First-principles data

Task: estimate the r²SCAN result for the (01-15) face of rhombohedral MoW<sub>7</sub> [R-3m].
Answer: work function φ 4.27 eV

Q: What does r²SCAN give for the (012) surface of alpha-CsSb [P212121]?
A: The surface energy σ is 0.17 J/m².

Task: estimate the HSE result for triclinic Si<sub>2</sub>C<sub>2</sub>H<sub>3</sub>Cl<sub>5</sub> [P-1].
Answer: calculated band-gap energy 6.41 eV

Q: What does r²SCAN give for the (210) surface of C15 TaV2 [Fd-3m]?
A: The surface energy σ is 2.99 J/m².

Task: estimate the an optimally tuned hybrid (PBE-based) result for orthorhombic MgGeN2 [Pna21].
Answer: SR exact-exchange weight from optimal tuning 24.4 % and mean-square spread of the Wannier orbital chosen for optimal tuning 1.36 Å²

Q: What does r²SCAN give for the (20$\bar{1}$) surface of monoclinic Au2 Nd2 Pd1 [C2/m, #12]?
A: The surface energy σ is 1.00 J/m².

Task: estimate the r2SCAN+rVV10 result for orthorhombic NiNbAs<sub>2</sub> [Pnma].
Answer: formation enthalpy -0.57 eV atom⁻¹

Task: estimate the r²SCAN result for orthorhombic lanthanum titanium trioxide [Pnma].
Answer: rigidity modulus 73 GPa and Young's modulus 191 GPa

Q: What does r²SCAN give for monoclinic IrInO<sub>4</sub> [P2<sub>1</sub>/c]?
A: The formation enthalpy is -1.23 eV atom⁻¹.

Q: What does r²SCAN give for orthorhombic dicobalt arsenide [Amm2]?
A: The mean atomic volume is 12.1 Å³/atom.
In experiments on Co2As (P-62m), the volume is 12.40 Å³/atom (diffraction).

Q: What does r²SCAN give for Sr3Al2P4 [C2/c]?
A: The bulk modulus is 56 GPa.

Task: estimate the r2SCAN+rVV10 result for orthorhombic BiLi<sub>2</sub>Cs [Pmmn].
Answer: formation enthalpy -0.62 eV atom⁻¹

Q: What does r²SCAN give for trigonal Cu<sub>2</sub>SrS<sub>2</sub> [P-3m1]?
A: The rigidity modulus is 30 GPa and the Young's modulus is 80 GPa.

Task: estimate the r2SCAN+rVV10 result for the (0 4 1) face of monoclinic tetraarsenic tetraselenide [P2<sub>1</sub>/c].
Answer: surface energy σ 0.19 J/m²

Task: estimate the r²SCAN result for the (1 0 1) face of monoclinic Co<sub>2</sub>GeP [P2<sub>1</sub>/c] (spin-restricted).
Answer: work function φ 4.99 eV

Q: What does r²SCAN give for rhombohedral CaAl<sub>2</sub>O<sub>7</sub>B<sub>2</sub> [R-3c]?
A: The rigidity modulus is 40 GPa and the Young's modulus is 106 GPa.